r2SCAN+U run on nickel(II) chromite in Ima2 finished: dE_g/dP = -4.2 meV/GPa, calculated ∂Eg/∂(ln V) = 0.79 eV, calculated direct-gap volume deformation potential aV = 0.67 eV, logarithmic volume derivative of the magnetic moment = 0.22, inverse volume compressibility = 189 GPa; vs experimental value: NiCr2O4 (I41/amd): bulk modulus = 183 GPa (powder, 300 K, synchrotron XRD in helium-loaded diamond-anvil cell)
DFT-r2SCAN run on Cs2PtH4 in P42/mnm finished: dE_g/dP = 114 meV/GPa, calculated ∂Eg/∂(ln V) = -1.56 eV, calculated direct-gap volume deformation potential aV = -1.54 eV, inverse volume compressibility = 13.7 GPa
DFT-r2SCAN run on K3BiO4 in P-1 finished: dE_g/dP = 27.9 meV/GPa, calculated ∂Eg/∂(ln V) = -1.00 eV, calculated direct-gap volume deformation potential aV = -0.85 eV, inverse volume compressibility = 35.9 GPa
r2SCAN+rVV10 run on cubic caesium silver bismuth chloride finished: dE_g/dP = -59.3 meV/GPa, calculated ∂Eg/∂(ln V) = 1.87 eV, calculated direct-gap volume deformation potential aV = 0.26 eV, inverse volume compressibility = 31.6 GPa
r2SCAN+rVV10 run on C5H10Br2O2 in P21/c finished: dE_g/dP = -23.5 meV/GPa, calculated ∂Eg/∂(ln V) = 0.32 eV, calculated direct-gap volume deformation potential aV = 0.44 eV, inverse volume compressibility = 13.5 GPa
r2SCAN+rVV10 run on germanium(II) iodide in P63mc finished: dE_g/dP = -63.0 meV/GPa, calculated ∂Eg/∂(ln V) = 1.08 eV, calculated direct-gap volume deformation potential aV = 2.40 eV, inverse volume compressibility = 17.2 GPa
r2SCAN+rVV10 run on SrCa5Se6 in C2/m finished: dE_g/dP = -44.9 meV/GPa, calculated ∂Eg/∂(ln V) = 2.35 eV, calculated direct-gap volume deformation potential aV = 1.24 eV, inverse volume compressibility = 52.4 GPa
DFT-r2SCAN run on Yb2SiS4 in P21/m finished: dE_g/dP = -56.1 meV/GPa, calculated ∂Eg/∂(ln V) = 2.49 eV, calculated direct-gap volume deformation potential aV = 2.26 eV, inverse volume compressibility = 44.4 GPa
r2SCAN+U run on Sr6Co3FeO12 in C2 finished: dE_g/dP = -15.0 meV/GPa, calculated ∂Eg/∂(ln V) = 1.75 eV, calculated direct-gap volume deformation potential aV = 0.57 eV, logarithmic volume derivative of the magnetic moment = 0.10, inverse volume compressibility = 117 GPa
r2SCAN+rVV10 run on C4H10N4O6 in P21/c finished: dE_g/dP = -32.3 meV/GPa, calculated ∂Eg/∂(ln V) = 0.55 eV, calculated direct-gap volume deformation potential aV = 0.55 eV, inverse volume compressibility = 16.9 GPa
DFT-r2SCAN run on Cu2MgO4 in I41/amd finished: dE_g/dP = -29.3 meV/GPa, calculated ∂Eg/∂(ln V) = 1.93 eV, calculated direct-gap volume deformation potential aV = 2.12 eV, inverse volume compressibility = 65.7 GPa
DFT-r2SCAN run on barium indium oxide in C2/m finished: dE_g/dP = 47.7 meV/GPa, calculated ∂Eg/∂(ln V) = -3.37 eV, calculated direct-gap volume deformation potential aV = -2.52 eV, inverse volume compressibility = 70.6 GPa
DFT-r2SCAN run on Sr5Ga6O14 in P21/c finished: dE_g/dP = 41.7 meV/GPa, calculated ∂Eg/∂(ln V) = -3.94 eV, calculated direct-gap volume deformation potential aV = -3.97 eV, inverse volume compressibility = 94.5 GPa
r2SCAN+U run on (NH4)2NaFeF6 in Fm-3m finished: dE_g/dP = -11.2 meV/GPa, calculated ∂Eg/∂(ln V) = 0.49 eV, calculated direct-gap volume deformation potential aV = 0.49 eV, logarithmic volume derivative of the magnetic moment = 0.00, inverse volume compressibility = 43.6 GPa
r2SCAN+rVV10 run on CsZnBr3 in C2/m finished: dE_g/dP = -33.0 meV/GPa, calculated ∂Eg/∂(ln V) = 0.43 eV, calculated direct-gap volume deformation potential aV = 0.43 eV, inverse volume compressibility = 13.0 GPa
r2SCAN+rVV10 run on C12H13NOS in P21 finished: dE_g/dP = -41.2 meV/GPa, calculated ∂Eg/∂(ln V) = 0.41 eV, calculated direct-gap volume deformation potential aV = 0.58 eV, inverse volume compressibility = 10.0 GPa
r2SCAN+rVV10 run on RbCd4AsP2 in R-3m finished: dE_g/dP = 29.7 meV/GPa, calculated ∂Eg/∂(ln V) = -1.30 eV, calculated direct-gap volume deformation potential aV = -1.30 eV, inverse volume compressibility = 44.0 GPa
r2SCAN+rVV10 run on Cd2As3I in C2/c finished: dE_g/dP = 17.4 meV/GPa, calculated ∂Eg/∂(ln V) = -0.77 eV, calculated direct-gap volume deformation potential aV = -0.66 eV, inverse volume compressibility = 44.5 GPa
r2SCAN+U run on Rb5LiNiSi2O8 in C2/c finished: dE_g/dP = 10.9 meV/GPa, calculated ∂Eg/∂(ln V) = -0.40 eV, calculated direct-gap volume deformation potential aV = -0.42 eV, inverse volume compressibility = 36.6 GPa
DFT-r2SCAN run on Ho3SbO3 in C2/m (remark: 4f levels left out) finished: dE_g/dP = 10.6 meV/GPa, calculated ∂Eg/∂(ln V) = -1.18 eV, calculated direct-gap volume deformation potential aV = -1.67 eV, inverse volume compressibility = 111 GPa
DFT-r2SCAN run on BaNbO(IO3)5 in Cc finished: dE_g/dP = -25.6 meV/GPa, calculated ∂Eg/∂(ln V) = 0.82 eV, calculated direct-gap volume deformation potential aV = 0.56 eV, inverse volume compressibility = 32.0 GPa
r2SCAN+U run on MnVSbO6 in Pbcn finished: dE_g/dP = -47.7 meV/GPa, calculated ∂Eg/∂(ln V) = 7.07 eV, calculated direct-gap volume deformation potential aV = 7.83 eV, logarithmic volume derivative of the magnetic moment = -0.18, inverse volume compressibility = 148 GPa
r2SCAN+rVV10 run on K2MgGeSe4 in I-42m finished: dE_g/dP = -44.8 meV/GPa, calculated ∂Eg/∂(ln V) = 1.21 eV, calculated direct-gap volume deformation potential aV = 0.56 eV, inverse volume compressibility = 26.9 GPa
r2SCAN+U run on Ba3NiRu2O9 in P63/mmc finished: dE_g/dP = -4.4 meV/GPa, calculated ∂Eg/∂(ln V) = 0.53 eV, calculated direct-gap volume deformation potential aV = 0.67 eV, logarithmic volume derivative of the magnetic moment = 0.21, inverse volume compressibility = 122 GPa
DFT-r2SCAN run on Ca2RuSbO6 in P21/c finished: dE_g/dP = -1.9 meV/GPa, calculated ∂Eg/∂(ln V) = 0.33 eV, calculated direct-gap volume deformation potential aV = 0.28 eV, logarithmic volume derivative of the magnetic moment = 0.37, inverse volume compressibility = 172 GPa
DFT-r2SCAN run on SrYCuSeS2 in Cmcm finished: dE_g/dP = 0.2 meV/GPa, calculated ∂Eg/∂(ln V) = -0.01 eV, calculated direct-gap volume deformation potential aV = -0.57 eV, inverse volume compressibility = 51.4 GPa
DFT-r2SCAN run on CaTi2O5 in Pmmn finished: dE_g/dP = 4.0 meV/GPa, calculated ∂Eg/∂(ln V) = -0.24 eV, calculated direct-gap volume deformation potential aV = -0.24 eV, inverse volume compressibility = 58.5 GPa
DFT-r2SCAN run on La2MgMnSe5 in Cmc21 finished: dE_g/dP = -32.0 meV/GPa, calculated ∂Eg/∂(ln V) = 1.99 eV, calculated direct-gap volume deformation potential aV = 1.71 eV, logarithmic volume derivative of the magnetic moment = 0.13, inverse volume compressibility = 62.4 GPa
DFT-r2SCAN run on Ag5F7 in P-1 finished: dE_g/dP = -2.8 meV/GPa, calculated ∂Eg/∂(ln V) = 0.17 eV, calculated direct-gap volume deformation potential aV = -0.15 eV, logarithmic volume derivative of the magnetic moment = -0.07, inverse volume compressibility = 61.5 GPa
r2SCAN+rVV10 run on LaYIn2Se4 in P2/m finished: dE_g/dP = -166 meV/GPa, calculated ∂Eg/∂(ln V) = 6.67 eV, calculated direct-gap volume deformation potential aV = 6.51 eV, inverse volume compressibility = 40.3 GPa
DFT-r2SCAN run on SrBe(OH)4 in I41/acd finished: dE_g/dP = 98.6 meV/GPa, calculated ∂Eg/∂(ln V) = -3.96 eV, calculated direct-gap volume deformation potential aV = -3.96 eV, inverse volume compressibility = 40.2 GPa
r2SCAN+rVV10 run on C10H6CrO5 in P-1 finished: dE_g/dP = 3.5 meV/GPa, calculated ∂Eg/∂(ln V) = -0.04 eV, calculated direct-gap volume deformation potential aV = 0.11 eV, inverse volume compressibility = 12.6 GPa